Simulation summary

| Compound | Space group | System | Theory | Remark | Result | measured |
|---|---|---|---|---|---|---|
| trigonal BaCdO₂ | P3₁21, trigonal | - | r2SCAN meta-GGA | - | effective mass of electrons 0.42 m_0 | - |
| Co2AlSi2 | P-3m1 | +1.5% biaxial strain in the (10-10) plane | DFT-LDA | - | DOS within ~0.2 eV of EF 0.293 states/eV per atom | - |
| ZrTiV4Mo6 | C2/m | - | optB88-vdW | - | DOS within ~0.4 eV of EF 1.066 states/eV per atom | - |
| In2AlSb3 | C2221 | - | r2SCAN meta-GGA | - | volume 33.1 Å3/atom | - |
| tetragonal KNa₂VO₄ | I-42m, tetragonal | at 7.5 GPa | PET-MAD-S 1.6 (machine-learned potential) | without LO-TO splitting | highest Γ-point phonon frequency 858 cm-1 | - |
| rhombohedral ScLiGa₂ | R-3m, rhombohedral | - | HSE06 hybrid DFT | doubtful: it includes the strain energy of another functional's geometry | E_f -0.46 eV/atom | - |
| tetragonal ordered Mg₀.₅Zn₀.₅BeSe₂ | P-42m, tetragonal | - | r2SCAN meta-GGA | - | total (electronic + ionic) dielectric constant 8.2 | - |
| orthorhombic GeAsSe | Pnna, orthorhombic | +2.25% strain applied along the [010] axis | rVV10 | - | volume 26.9 Å3/atom | unstrained GeAsSe (Pnna): volume 24.94 Å³/atom (diffraction) |
| cubic ScReNi₄ | F-43m, cubic | - | HSE06 hybrid DFT | - | total magnetic moment per atom 0.71 μ_B/atom | - |
| tetragonal Li₂MgGeTe₄ | I-4, tetragonal | - | r2SCAN meta-GGA | - | harmonic average of the effective mass of holes over crystal directions 0.438 m_0; modulus of rigidity (Hill average) 10.98 GPa; isotropic Young's modulus in the Voigt–Reuss–Hill (VRH) scheme 28.97 GPa; c11 36.19 GPa; c12 18.87 GPa | - |
| rhombohedral Ba₄OSe₃ | R-3m, rhombohedral | - | r2SCAN meta-GGA | - | E_f -2.38 eV/atom | - |
| Al4ZnGa | P4/mmm | - | GGA-PBEsol | - | room-temperature resistivity 4.4 micro-ohm cm | - |